Computed values

In the lab, SiO2 (P42/mnm) shows an optical gap of 8.75 eV (single crystal, 290 K, optical absorption threshold). revPBE predicts that stishovite (silicon dioxide) has a theoretical minimum vertical band gap of 5.597 eV.
PBE predicts that a sheet of ZnGeBr6 has a theoretical minimum vertical band gap of 1.484 eV.
PBE predicts that NiPd (P-3m1, no. 164) has a net spin moment of 0.5 Bohr magnetons per atom.
HSE06 gives a sheet of nickel dibromide (NiBr2) an IP of 7.4 eV.